{"formula": "tetragonal BaCa3Sb2O", "sg": "No. 107", "xc": "DFT-LDA", "ΘD (elastic) [K]": 273.5}
{"formula": "MgTiAu4", "sg": "Cmmm", "case": "(010) surface, 12.9 Å film", "xc": "DFT (r2SCAN)", "calculated E_gap [eV]": 0.00}
{"formula": "chalcopyrite ZnGeAs2", "xc": "DD-r²SCANH", "calculated widest gap in the density of states around EF [eV]": 0.902, "calculated E_LUMO − E_HOMO [eV]": 0.902, "experimental value": "band gap 1.15 eV (chalcopyrite, at Γ)"}
{"formula": "alpha-GeS", "case": "2D sheet, 4 layers thick", "xc": "DFT-LDA", "calculated direct band gap [eV]": 1.148, "experimental value": "bulk GeS (Pnma): smallest direct gap 1.6 eV (single crystal, room-temperature absorption)"}